First-principles data

Cd15CaSe16 (No. 229) | B3LYP | V/N 24.4 Å³ per atom
NbCuK2S4 (No. 70) | r2SCAN | V/N 26.5 Å³ per atom [lab value: volume 26.50 Å³/atom (diffraction)]
AuBe5-type ZrNi5 (F-43m) | r2SCAN | V/N 12.2 Å³ per atom
CuTa2 (No. 129) | r2SCAN | V/N 16.0 Å³ per atom
Pt3Pd2Sr (No. 191) | PBEsol | V/N 18.1 Å³ per atom
MoWC2 (No. 25) | r2SCAN | V/N 10.4 Å³ per atom
HfSe2I2 (No. 12) | HSE06+D3 | V/N 30.1 Å³ per atom
face-centered cubic Pt, spin-restricted | r2SCAN | V/N 15.3 Å³ per atom [lab value: Pt (Fm-3m): volume 15.08 Å³/atom (diffraction)]